Computed values

crystal & space group & case & lab value & functional & remark & result \\
\hline
Bi2 Ge1 Te4 & - & isolated sheet & - & HSE06 & doubtful & electron affinity (EA) 4.07 eV \\
titanium zirconium molybdenum carbide (Ti$_2$Zr$_2$MoC$_5$) & No. 160 & under biaxial strain of +3% in the (0001) plane & - & PBEsol & - & electronic density of states near the Fermi level (within about 0.2 eV) 0.291 states/eV per atom; elastic strain energy 31.24 meV per atom; direction-averaged in-plane stress σ$_{ip}$ (positive for tension) 14.34 GPa \\
HfTiNb2N4 & P2/m & - & - & r2SCAN & - & average volume per atom 10.7 Å^3/atom \\
lutetium cobalt arsenide (LuCo$_4$As$_2$) & No. 31 & - & - & PBE & - & unit-cell edge length a 3.686 Å; unit cell dimension b 7.198 Å; lattice constant c 7.186 Å \\
Al1 As2 Ga2 P1 & No. 119 & - & - & PBEsol & - & softest optical mode frequency at q = 0 (negative if unstable) 76.64 cm^-1 \\
lithium ruthenium nickel oxide (Li$_3$RuNi$_3$O$_8$) & No. 166 & - & - & PBE & - & net magnetic moment μ 0.24 μ_B/atom \\
2H-SiC & - & under biaxial strain of +0.5% in the (0001) plane & unstrained SiC (P63mc): volume 10.34 Å³/atom (diffraction) & LDA & - & average volume per atom 10.2 Å^3/atom \\
RbLiO8Br2 & R3m & - & - & PBE+D3(BJ) & - & average volume per atom 22.6 Å^3/atom \\
magnesium zinc chloride (MgZnCl$_4$) & No. 10 & - & - & PET-OMat-S+D3(BJ) (machine-learned potential) & - & B$_0$ 26 GPa \\
C3 Si2 Ta1 & No. 156 & under biaxial strain of +1% in the (0001) plane & - & PBEsol & - & perpendicular strain ε$_⊥$ along the (0001) normal -0.465 % \\
strontium ruthenium tantalum oxide (Sr$_2$RuTaO$_6$) & No. 123 & - & - & HSE06 & - & maximum local spin moment 0.822 Bohr magnetons \\
Mg1 Pb1 Se1 Te1 & No. 156 & at 1.5 GPa & - & PBEsol & - & calculated bandgap 0.81 eV \\